Task: estimate the DFT-r2SCAN result for Al5As5InN [P3m1, trigonal].
Answer: calculated E_g 0.00 eV

Task: estimate the GLLB-SC result for Ga2O7Si2 [C2/m, monoclinic] (-3.6% strain applied along the [001] axis) (remark: doubtful: the differences between the cells may be largely numerical noise or rounding).
Answer: effective mass of electrons 0.43 m0

Q: What does MACE-MPA-0 (machine-learned potential) give for Hg3S2Sn3Te4 [Pm, monoclinic]?
A: The V/N is 30.3 Å3/atom.

Task: estimate the r2SCAN+rVV10 result for B2Ga2N3Sb [P3m1, trigonal] (at the lattice parameters of Ga2B2N3As).
Answer: electronic DOS in a window of about ±0.2 eV centered on the Fermi energy 0.163 states/eV per atom

Q: What does MACE-MPA-0 (machine-learned potential) give for MnNi5 [P-62m, hexagonal] ((0001) in-plane biaxial strain of -1.5%)?
A: The strain-induced change in total energy is 5.988 meV per atom and the ⟨σ_∥⟩ (tension positive) is -5.971 GPa.

Q: What does TASK give for BaBi4Ca3H4Mg4 [I4mm, tetragonal]?
A: The effective mass of electrons is 0.37 m0.

Task: estimate the DFT-PBEsol result for Co2Fe6NiPd [P4mm, tetragonal].
Answer: V/N 11.5 Å3/atom

Task: estimate the DFT-r2SCAN result for Al2Ga3Zr3 [Pmmm, orthorhombic] (+1.5% (100) biaxial strain, out-of-plane dimension fixed).
Answer: electronic DOS in a window of about ±0.2 eV centered on the Fermi energy 0.464 states/eV per atom, strain-induced change in total energy 5.920 meV per atom and ⟨σ_∥⟩ (tension positive) 3.317 GPa

Q: What does DFT-PBEsol give for PdPtMnTe6 [P312]?
A: The E_f is -0.31 eV per atom.

Q: What does WC give for AsLa2N [Fd-3m, cubic] (remark: doubtful: it includes the strain energy of another functional's geometry)?
A: The total-energy difference E − E(ordered P4/mmm) is -231.8 meV per atom.

Q: What does B3PW91 give for S6SeTeW4 [P1, triclinic]?
A: The calculated smallest direct gap is 2.462 eV.

Q: What does GW (G0W0 from PBEsol) give for F4GeIn2 [I4/mmm, tetragonal]?
A: The absorption edge at α = 10 μm⁻¹ is 2.947 eV, the optical reflectivity at a wavelength of 589 nm is 20.53 %, the index of refraction at 589 nm is 2.657, the imaginary refractive index (589 nm) is 0.000, the index of refraction at 193 nm is 1.293 and the imaginary refractive index (193 nm) is 1.025.

Task: estimate the HSE06+D3 result for Br3Se [Cm, monoclinic] (under 2 GPa).
Answer: calculated smallest direct gap 2.285 eV

Task: estimate the DFT (LDA) result for antiperovskite Ba3OSn.
Answer: longitudinal acoustic velocity (polycrystalline average) 3.750 km s⁻¹, polycrystalline transverse sound velocity 2.218 km s⁻¹ and Debye temperature Θ_D from the average sound velocity 234.1 K

Q: What does DFT-r2SCAN give for Ge2MoSi4Ta2 [C2, monoclinic] (under 6 GPa)?
A: The calculated E_g is 0.00 eV.

Q: What does rev-vdW-DF2 give for Mo2NbSe4Te2 [P3m1, trigonal]?
A: The lattice parameter along the a axis is 3.380 Å, the cell length c is 20.98 Å, the density is 6.846 g/cm3 and the ⟨d_NN⟩ is 2.635 Å.

Q: What does DFT-PBEsol give for C4SiTa2Ti [P3m1, trigonal] ((10-10) in-plane biaxial strain of -1%)?
A: The electronic DOS in a window of about ±0.2 eV centered on the Fermi energy is 0.428 states/eV per atom, the strain-induced change in total energy is 2.039 meV per atom and the ⟨σ_∥⟩ (tension positive) is -2.754 GPa.

Task: estimate the PET-OMat-S (machine-learned potential) result for TiNi3 [Pmmn].
Answer: wavenumber of the lowest-lying optical phonon at the Brillouin zone centre (negative if imaginary) 118.4 cm^-1

Task: estimate the DFT-HSE06 result for Cd5Se4Te [Immm, orthorhombic].
Answer: calculated E_g 0.00 eV
Experimentally, CdSe0.8Te0.2 (alloy, P63mc) has a band gap of 1.56 eV (film, optical absorption).

Task: estimate the DFT-r2SCAN result for Ca3FeNb2O9 [P-3m1].
Answer: E_f -2.86 eV per atom

Q: What does SevenNet-0 (machine-learned potential) give for Li2TeF6 [P-31m] (P-31m order with 33% unlike pairs) (remark: doubtful: it relaxed to a cell whose proportions differ from the given one's by over 8%)?
A: The V/N is 10.8 Å3/atom.

Q: What does LC-ωPBE give for Bi2NiRuTi2 [I-42d, tetragonal] (at the lattice parameters of Zr2RuNiBi2)?
A: The C33 is 190.9 GPa, the C44 is 47.18 GPa, the Poisson's ratio (Voigt–Reuss–Hill average) is 0.293, the longitudinal acoustic velocity (polycrystalline average) is 4.305 km s⁻¹, the polycrystalline transverse sound velocity is 2.329 km s⁻¹ and the Debye temperature Θ_D from the average sound velocity is 284.4 K.

Task: estimate the MACE-MPA-0 (machine-learned potential) result for CrNi2Rh [F222, orthorhombic] ((001) in-plane biaxial strain of -2.4%).
Answer: V/N 11.7 Å3/atom

Task: estimate the LAK result for Bi2PdZr6 [P-62m, hexagonal] (remark: doubtful: it includes the strain energy of another functional's geometry).
Answer: E_f -0.34 eV per atom